DFT results

According to HSE06@PBE, B1 Ca3 N3(110) surface [P4/mmm, No. 123] (12.6 Å thick film) has a calculated band gap of 1.7 eV. According to HSE06@PBE, ordered AgAl0.25In0.75Te2 [C2, No. 5] has a calculated band gap of 1.1 eV. At the PBE+D3(BJ) level, Bi1 S3 Sb1 [P21/m, No. 11] shows a calculated band gap of 0.5 eV. According to HSE06, K1 La1 O6 Ti1 Zr1 [I-4, No. 82] has a calculated band gap of 4.1 eV. According to HSE06@PBE, Cd3HgSTe2Se [Cm] has a calculated band gap of 0.9 eV. At the LDA level, lithium antimonide (Li3Sb) [Pm-3m, No. 221] shows a calculated band gap of 0.0 eV. Experiment gives Li3Sb (hexagonal, P63/mmc) a band gap of 1.0 eV (n-type photocathode). At the revPBE level, intermetallic AgCu2Sn [P21/m, No. 11] shows a calculated band gap of 0.0 eV. At the PBEsol level, intermetallic MgHg2(100) surface [I4/mmm, No. 139] (9.8 Å thick film) shows a calculated band gap of 0.0 eV. As measured, bulk MgHg2 (tI6 (MoSi2), I4/mmm) has a band gap of 0 eV (a metal, no gap). At the HSE06 level, a sheet of Ge4S4Te3Se shows a calculated band gap of 0.0 eV. According to LDA, a sheet of WS2 [P63/mmc] (1 layer) has a calculated band gap of 2.0 eV. When WS2 (monolayer 1H, P63/mmc) is measured, the optical gap is 2.1 eV (monolayer, 78 K, photoluminescence). According to HSE06@PBE, anatase-type ZrO2(001) surface (13.5 Å thick film) has a calculated band gap of 5.0 eV. Experiment gives ZrO2 (phase not stated) a band gap of 5.8 eV (gate oxide). At the r2SCAN level, an ultrathin sheet of magnesium chloride (MgCl2) shows a calculated band gap of 5.5 eV. According to PBEsol, intermetallic WMo2(010) surface [C2/m, No. 12] (4.4 Å thick film) has a calculated band gap of 0.0 eV. According to PBE, Ge1 Ni1 Si1(110) surface [F-43m, No. 216] (4.0 Å thick film) has a calculated band gap of 0.0 eV. At the LDA level, ordered Sc0.4In0.2Al0.4N [C2/m, No. 12] shows a calculated band gap of 1.7 eV. At the PBE0@PBE level, ordered HfSn0.5Si0.25Ge0.25O4 [Pmmm, No. 47] shows a calculated band gap of 4.4 eV. According to HSEsol, B1 In1 N4 Sc2(010) surface [Cm, No. 8] (8.6 Å thick film) (remark: doubtful: the cells may differ in a second way, such as a distortion that only some of them made, so their differences needn't come from the stated change) has a calculated band gap of 2.4 eV. At the GFN1-xTB (tight binding) level, GeCSi10 [Cm] shows a calculated band gap of 0.0 eV. At the PBEsol level, the (010) surface of SnS [Pnma] (6.0 Å film) shows a calculated band gap of 0.7 eV. In experiments on bulk SnS (herzenbergite, Pnma), the band gap is 1.1 eV (indirect). At the LDA level, ordered Ga0.5Al0.5P0.5Sb0.5(11-20) surface [R3m, No. 160] (6.2 Å thick film) (remark: doubtful: so small a gap may close between the k-points) shows a calculated band gap of 0.0 eV. At the HSE06@PBE level, Bi2 In1 S2 Sb1 Te4 [Pm, No. 6] shows a calculated band gap of 0.7 eV. According to r2SCAN, BaSr3Zr2Sn2O12 [I4mm] has a calculated band gap of 3.3 eV. At the PBEsol level, SnSi2Ge3 [P3m1] shows a calculated band gap of 0.0 eV. At the PBE0@PBE level, a (10-10)-oriented surface of calcium lead fluoride (Ca2PbF6) [P-3m1, No. 164] (3.5 Å thick film) shows a calculated band gap of 6.3 eV.